DFT results

| Crystal | Space group | System | Functional | Result | experiment |
|---|---|---|---|---|---|
| europium manganite | Pnma | - | B3LYP | calculated band gap 1.79 eV | - |
| Sn<sub>2</sub>Ir | Fm-3m | at the r2SCAN geometry | RPA | cohesion energy 4.96 eV per atom | - |
| SrHI<sub>3</sub>O<sub>9</sub> | P2<sub>1</sub>/c | - | DFT-r2SCAN | cell parameter a 7.085 Å; unit-cell parameter b 16.100 Å; c-axis length 7.385 Å; lattice angle β 93.13 degrees | - |
| Ag5SbS4 | Cmc21 | - | DFT-PBEsol | V/N 20.0 Å3/atom | volume 20.87 Å³/atom (diffraction) |
| platinum | Fm-3m | - | revPBE | cell parameter a 3.986 Å | a = 3.93 Å (fcc, 300 K) |
| In<sub>3</sub>Ru | P4<sub>2</sub>/mnm | - | DFT-HSE06 | Debye temperature 309 K | Debye temperature 258 K (single crystal, calorimetric, specific heat) |
| MgFe2O4 | Imma | - | DFT-r2SCAN | shear modulus of a randomly oriented polycrystal 82.4 GPa; polycrystalline elastic modulus E 215 GPa; polycrystalline Poisson's ratio ν 0.304 | MgFe2O4 (alloy, Fd-3m): shear modulus 80.1 GPa (ultrasonics at 300 MPa) |
| cubic calcium zirconate | Pm-3m | - | r2SCAN+D3 | calculated direct band gap 4.23 eV | - |
| Cs2SnI6 | Fm-3m | on the r2SCAN+rVV10 structure | PBEsol with ACBN0's U's | calculated band gap 0.53 eV | - |
| cubic spinel cadmium indate | - | at the r2SCAN geometry | G0W0@HSE06 | calculated direct band gap 3.35 eV | - |
| rock-salt SrO | Fm-3m | - | r2SCANh | calculated direct band gap 4.69 eV | smallest direct gap 5.79 eV (NaCl type, single crystal, 2 K, direct gap at X point) |
| hP12-WB2 | P63/mmc | - | DFT (LDA) | compression modulus 351 GPa | bulk modulus 349 GPa (powder, ultrasonic) |
| rocksalt sodium chloride | Fm-3m | - | revPBE+D3 | V/N 21.8 Å3/atom | volume 22.43 Å³/atom (298 K, diffraction) |
| HgCl | I4/mmm | on the r2SCAN+rVV10 structure | G0W0@PBE | calculated band gap 3.73 eV | band gap 3.5 eV |
| Mn<sub>2</sub>SrAs<sub>2</sub> | P-3m1 | - | B3LYP | calculated band gap 1.55 eV | - |
| paraelectric SbSI | Pnma | - | vdW-DF-cx | cell parameter a 8.437 Å; unit-cell parameter b 4.056 Å; c-axis length 10.113 Å | a = 8.52, b = 4.1, c = 10.13 Å (diffraction, on the paper's own axes) |